DFT results

HISS+SOC gives fluorite-type SrCl2 (Fm-3m) (-2.4% uniaxial strain along [110], other dimensions held) a theoretical band gap of 7.35 eV. Measurements on unstrained SrCl2 (Fm-3m) find a band gap of 7.5 eV.

sX-LDA predicts that M'-type O4TaY ([010]–[100] shear strain: +3%) has a theoretical band gap of 5.36 eV. As measured, O4TaY (P2/c) has an optical gap of 5.1 eV (at an unstated temperature, from absorption and luminescence, on a powder).

HSE06 gives CdZn3Te4 (Amm2) a theoretical band gap of 1.87 eV.

LDA gives SrRuO3 (Imma) a theoretical band gap of 0.00 eV. Experiment gives SrRuO3 (phase not stated) a band gap of 0 eV (metallic, no gap).

HSE06 predicts that GePdTe (#216) has a theoretical band gap of 0.00 eV.

SOGGA11-X gives Ba2GeO4 (#139) a theoretical band gap of 6.25 eV.

rev-vdW-DF2+U predicts that ErFe2Si2 (I4/mmm) (+1% biaxial strain in the (001) plane) has a theoretical band gap of 0.00 eV.

LDA gives Br6CsIrKRb (#216) a theoretical band gap of 1.38 eV.

HSE06+D3(BJ) predicts that PNO2Br6 (C2/m) has a theoretical band gap of 1.57 eV.

HSE06+D3 predicts that BrHILa (#160) (cell parameters taken from LaFBrI) has a theoretical band gap of 4.39 eV.

PBE0 predicts that S2Sb2Te (#160) has a theoretical band gap of 1.48 eV.

PBEsol predicts that CsF6FrPb2 (#225) has a theoretical band gap of 2.64 eV.

PBE0+SOC gives F4MgRbTl (#107) (+2.4% isotropic strain within the (001) plane) a theoretical band gap of 5.96 eV.

PBEsol predicts that Hf3N2S2Zr (#156) (cell parameters taken from Hf3ZrC2S2) has a theoretical band gap of 0.00 eV.

HSE06 gives AgIn2LiS3Se (#1) a theoretical band gap of 2.23 eV.

PBE0 gives rock-salt CaTe (+1.5% isotropic strain within the (110) plane) a theoretical band gap of 3.05 eV. When unstrained CaTe (Fm-3m) is measured, the optical gap is 4.1 eV.

HISS predicts that Ge2Ru2Sr (#139) has a theoretical band gap of 0.00 eV.

HSE06 predicts that InSb (Cmcm) (+2.4% biaxial strain in the (010) plane) has a theoretical band gap of 0.00 eV. In the lab, unstrained InSb (F-43m) shows a band gap of 0.16 eV.

GW (G0W0@HSE06) predicts that HfS2 (#12) has a theoretical band gap of 2.16 eV. When HfS2 (P-3m1) is measured, the band gap is 1.96 eV (indirect).

r²SCAN gives GeTaV (#129) a theoretical band gap of 0.00 eV.

LDA predicts that CaN2Sn (#122) has a theoretical band gap of 1.51 eV. When CaN2Sn (R-3m) is measured, the band gap is 2.3 eV (UV-vis diffuse reflectance).

HSE06 predicts that Al3MoSc4 (#139) has a theoretical band gap of 0.00 eV.

HSE06 predicts that CdCl6Cs2Sr (#225) has a theoretical band gap of 5.56 eV.

rMGGAC predicts that NbRbSe4Tl2 (#121) has a theoretical band gap of 2.34 eV.